DFT results

Ti3Cu3Sb4 in #156 was studied in r2SCAN+rVV10, where its average volume per atom equals 20 Å^3/atom. Within r2SCAN+rVV10, BeSn2N2 in #19 is found to have a density of 5.92 g/cm3, a formation energy ΔEcp relative to the most competing phases of 81 meV/atom, a cohesive energy of 4.43 eV atom⁻¹ and a DOS(EF) of 0.03 per eV per atom. Within HSEsol, Rb3Sb2Br9 in P-3m1 is found to have a computed minimum direct energy gap of 2.30 eV, a density of 4.02 g/cm3 and a formation energy ΔEcp relative to the most competing phases of 16 meV/atom. Experiment gives it an optical gap of 2.48 eV (at an unstated temperature). CoVWN4 in #82 was studied in r2SCAN meta-GGA, where its largest atom-resolved magnetic moment equals 2.08 μ_B, its μ0M equals 0.26 T, its magnitude of the spin polarization at the Fermi level equals 97 % and its energy of the lowest non-ferromagnetic order relative to the ferromagnetic state equals 25 meV per magnetic atom. cubic MoC in Fm-3m was studied in r2SCAN meta-GGA, where its compression modulus equals 349 GPa. Within r2SCAN+rVV10, Ca3Pm3Tl2ON(1 0 1) surface in #99 is found to have an E_surf of 1.3 J m-2. Nb5N6 in #193 was studied in PBEsol+DMFT at 600 K, where its magnetic-ion character at the poorer band edge in DMFT, set to 0 if gapless or if a wide band determines the gap equals 0.00 %. Within r2SCAN meta-GGA, BaN4 in #69 is found to have a computed band gap of 0.0 eV. ZnRuF7 in P-3 was studied in r2SCAN+rVV10, where its energy of the lowest non-ferromagnetic order relative to the ferromagnetic state equals -3 meV per magnetic atom. Mg3Nb4CrC8 in R-3m was studied in GGA-PBEsol, where its shear modulus G equals 143 GPa and its Young's modulus equals 353 GPa. MgB2C2(0 0 1) surface in #64 was studied in r2SCAN+rVV10, where its E_surf equals 1.8 J m-2. IrSi(4 1 0) surface in #198 was studied in r2SCAN meta-GGA, where its work function Φ equals 4.9 eV. In the lab, IrSi (Pnma) shows a work function of 5.08 eV (photoemission in UHV). Li2YMn2Zr2N6H(0 0 1) surface in #8 was studied in r2SCAN meta-GGA (remark: may be polar), where its E_surf equals 1.0 J m-2. Within r2SCAN meta-GGA, Au2RuO3 in C2/m is found to have a largest atom-resolved magnetic moment of 0.80 μ_B, a μ0M of 0.00 T and an energy of the lowest non-ferromagnetic order relative to the ferromagnetic state of -39 meV per magnetic atom. Within r2SCAN+rVV10, ZrSiTe4 in #36 is found to have a compression modulus of 30 GPa. BiTeS4 in #2 was studied in r2SCAN meta-GGA, where its ΔHf equals -0.1 eV atom⁻¹.